DFT results

A (100)-oriented surface of hafnium molybdenum nitride (HfMoN2) [Pnma, #62] (thickness t = 5.4 Å) was studied in HSE, where its density of states within about 0.2 eV of the Fermi energy equals 0.237 states/eV per atom.

Within r2SCAN+D3(BJ), a (100)-oriented surface of magnesium sesquicarbide (Mg2C3) [C2/m, #12] (thickness t = 18.6 Å) is found to have an E_vac − E_CBM of 2.99 eV.

The (010) surface of YHOS [P21/m] (5.8 Å film) was studied in r²SCAN, where its E_vac − E_CBM equals 1.98 eV.

A substitutional Hg impurity at the Ga site in Ca3Pt4Ga4 intermetallic [I-42m, #121] (substitution level 1/12) was studied in LDA (remark: doubtful: it includes the strain energy of another functional's geometry), where its substitution energy equals 0.79 eV.

Within HSE12, the (100) surface of GdCuGa3 [I4mm] (8.2 Å film) is found to have a density of states within about 0.2 eV of the Fermi energy of 0.299 states/eV per atom, a spin polarization near EF of -14.67 % and a largest local spin magnetic moment μ_spin of 7.149 μB.

A neutral O vacancy (site 4 of 6) in scandium zirconium oxide (Sc3ZrO6) [P2_1/m, #11] (40-atom host supercell, chemical potentials taken from the elemental phases) was studied in TM (remark: doubtful: it includes the strain energy of another functional's geometry), where its defect formation enthalpy ΔHf equals 6.12 eV.

Within HSE, a (100)-oriented surface of silver cadmium gallium selenide (AgCd2GaSe4) [I-42m, #121] (thickness t = 12.0 Å) is found to have a calculated min. direct gap of 1.810 eV. As measured, bulk AgCd2GaSe4 (Pmn21) has a band gap of 1.7 eV (293 K, optical absorption edge).

Within PBEsol+D3(BJ), neutral Sb on the Br site (site 2 of 3) in Sr4SbBr5 [C2/m, #12] (30-atom host supercell, chemical potentials taken from the elemental phases) (remark: doubtful: it includes the strain energy of another functional's geometry) is found to have a defect formation enthalpy ΔHf of 4.49 eV.

Ca4BiTe2Br [I4/mmm, #139] was studied in GGA-PBEsol, where its Debye temperature from elastic constants equals 228.1 K.

A substitutional Mn impurity at the Sb site in tetradymite-type Sb2SeTe2 [R-3m, #166] (substitution level 1/14) was studied in rVV10, where its a-axis length equals 4.271 Å, its unit cell dimension c equals 30.08 Å, its ⟨d⟩ from the doped site to its 6 NNs equals 2.781 Å and its change in cell volume per atom equals -1.551 %.

A neutral As vacancy (site 2 of 4) in ordered In0.25Al0.75As [P3m1, #156] (simulation box of 32 atoms) was studied in PBEsol+D3 (remark: doubtful: the moment doesn't fit the electron count, so bands are partly filled on this k-mesh), where its net spin magnetization integrated over the cell equals 0.778 μB and its largest local spin magnetic moment μ_spin equals 0.145 μB.

Within r²SCAN, Zr5Ga3 intermetallic [I4/mcm, #140] is found to have a density of states within about 0.4 eV of the Fermi energy of 0.973 states/eV per atom.

Within SCAN0, ordered Mg0.125Cd0.5Zn0.375S [Cm, #8] is found to have a calculated largest eigenvalue gap in the neighborhood of the Fermi level of 3.547 eV and a calculated energy gap between occupied and unoccupied states of 3.547 eV.

A substitutional Cu impurity at the Fe site in silver iron gallium telluride (AgFe2GaTe4) [I-42m, #121] (substitution level 1/8) was studied in GGA-PBEsol (remark: doubtful: the moment doesn't fit the electron count, so bands are partly filled on this k-mesh), where its density of states within about 0.4 eV of the Fermi energy equals 0.653 states/eV per atom, its spin polarization near EF equals -6.90 %, its net spin magnetization integrated over the cell equals 3.827 μB and its largest local spin magnetic moment μ_spin equals 2.936 μB.

Within rev-vdW-DF2, a sheet of niobium rhodium sulfide (Nb2RhS6) is found to have a work function φ of 6.18 eV.

The (001) surface of SnSSe [F-43m] (10.6 Å film) was studied in PET-OMat-S+D3(BJ) (machine-learned potential), where its E_surf equals 0.47 J/m².

A neutral Au-on-In antisite (site 2 of 2) in Pd15AuIn4 [P4/mmm] (40-atom cell, from the pure elements) was studied in SG4 (remark: doubtful: it includes the strain energy of another functional's geometry), where its defect formation enthalpy ΔHf equals 1.73 eV.

A (001)-oriented surface of titanium aluminide (TiAl) [I4_1/amd, #141] (thickness t = 13.1 Å) was studied in GGA-PBEsol, where its work function φ equals 4.20 eV.

Within HSE, a neutral Cl vacancy (site 2 of 3) in calcium manganese chloride (CaMnCl6) [C2, #5] (32-atom host supercell, chemical potentials taken from the elemental phases) (remark: doubtful: it includes the strain energy of another functional's geometry) is found to have a defect formation enthalpy ΔHf of 0.17 eV.

Within r²SCAN, a substitutional Ge impurity at the Ga site in strontium gallium silicide (SrGaSi) [P-6m2, #187] (substitution level 1/8) is found to have an a-axis length of 4.181 Å, a unit cell dimension c of 4.722 Å, a ⟨d⟩ from the doped site to its 3 NNs of 2.446 Å and a change in cell volume per atom of -0.180 %.

A substitutional Al impurity at the Cu site in copper bismuth oxide (Bi2CuO4) [I4/mmm, #139] (substitution level 1/5) was studied in BEEF-vdW, where its density of states within about 0.4 eV of the Fermi energy equals 0.099 states/eV per atom.

Within HSE, Ge substituting for As in In3AlP3As [Pmm2] (1 in 4) is found to have a calculated largest eigenvalue gap in the neighborhood of the Fermi level of 1.121 eV and a calculated energy gap between occupied and unoccupied states of 0.000 eV.

Within WC, neutral As on the In site (site 3 of 3) in ordered In0.875Al0.125As [I-4m2, #119] (32-atom host supercell, chemical potentials taken from the elemental phases) (remark: doubtful: it includes the strain energy of another functional's geometry) is found to have a defect formation enthalpy ΔHf of 1.62 eV.

Within SOGGA11, a substitutional Hf impurity at the Cu site in wurtzite-stannite Cu2CdSiS4 (substitution level 1/8) is found to have a net spin magnetization integrated over the cell of 0.926 μB and a largest local spin magnetic moment μ_spin of 0.348 μB.